Computed values

As measured, MgI2 (P-3m1) has a volume of 34.18 Å³/atom (150 K, diffraction). We ran r2SCAN+rVV10 on MgI2 (R-3m) and found that its volume is 34.4 Å³/atom.
When Cs3Ag2Cl3Br2 (I4/mmm) is calculated with DFT-r2SCAN, the volume is 37.2 Å³/atom.